Simulation summary

Br4 K1 Rb1 Tl2 (P2/m, monoclinic)
functional: PET-MAD-S 1.6 (machine-learned potential)
shear modulus (Hill average): 6.92 GPa
Young's modulus (Hill average): 18.15 GPa
highest zone-centre vibration of the computed cell: 117.0 cm⁻¹
Poisson's ratio (Hill average): 0.312
longitudinal speed of sound in a polycrystal: 2.337 km/s
transverse speed of sound in a polycrystal: 1.222 km/s

Pd9AgAu2 (P-3m1)
functional: PET-OMat-S (machine-learned potential)
shear modulus (Hill average): 42.01 GPa
Young's modulus (Hill average): 115.7 GPa
highest zone-centre vibration of the computed cell: 200.0 cm⁻¹
energy of mixing from Pd3Ag and Pd3Au in the Pm-3m structure: -1.709 meV/atom
Poisson's ratio (Hill average): 0.377
longitudinal speed of sound in a polycrystal: 4.095 km/s

Al1 Ga1 In2 S4 (Cm, monoclinic), (010) in-plane biaxial strain of +1%
functional: PBEsol
volume: 23 Å³/atom

MgIn5O8 (F-43m)
functional: PBEsol
highest zone-centre vibration of the computed cell: 518.4 cm⁻¹
Poisson's ratio (Hill average): 0.344
longitudinal speed of sound in a polycrystal: 5.667 km/s
transverse speed of sound in a polycrystal: 2.766 km/s
elastic Debye temperature: 388.3 K

Al1 Ga1 La6 Zn4 (I4/mmm, tetragonal)
functional: optB86b-vdW
density of states within about 0.4 eV of the Fermi level: 0.935 states/eV per atom

Bi5 Ga2 O2 Sc1 (I4/mmm, tetragonal)
functional: r²SCAN
density of states within about 0.4 eV of the Fermi level: 0.513 states/eV per atom
highest zone-centre vibration of the computed cell: 544.9 cm⁻¹

Ca1 Sr2 Te3 (P-3m1, trigonal)
functional: PBEsol
elastic constant C13: 26.58 GPa
elastic constant C33: 58.62 GPa
elastic constant C44: 30.84 GPa
Poisson's ratio (Hill average): 0.246
longitudinal speed of sound in a polycrystal: 3.749 km/s
transverse speed of sound in a polycrystal: 2.176 km/s

Cu1 Li1 Se1 (F-43m, cubic)
functional: PBEsol
elastic constant C44: 41.01 GPa
Poisson's ratio (Hill average): 0.279
longitudinal speed of sound in a polycrystal: 4.592 km/s
transverse speed of sound in a polycrystal: 2.544 km/s
elastic Debye temperature: 335.5 K

Cu3 Pt1 (Pm-3m, cubic)
functional: PET-OMAD-S (machine-learned potential)
shear modulus (Hill average): 59.77 GPa
Young's modulus (Hill average): 161.8 GPa
elastic constant C11: 226.8 GPa
elastic constant C12: 163.6 GPa
elastic constant C44: 91.45 GPa
Poisson's ratio (Hill average): 0.354

8H-carborundum, at a pressure of 2 GPa
functional: r²SCAN
volume: 10 Å³/atom
experiment: SiC (8-layer polytype, P63mc) at ambient pressure: volume = 10.34 Å³/atom (diffraction)

TiNbVW (F-43m), +1.5% biaxial strain in the (001) plane, other dimensions held
functional: vdW-DF3-opt2
density of states within about 0.2 eV of the Fermi level: 1.723 states/eV per atom
mean Fermi velocity: 3.721 10⁵ m/s
energy relative to the unstrained cell: 8.714 meV/atom
mean in-plane stress, positive in tension: 5.819 GPa

Ag3AuSe2 (R32)
functional: PBEsol
volume: 25 Å³/atom
experiment: Ag3AuSe2 (I4132): volume = 20.52 Å³/atom (diffraction)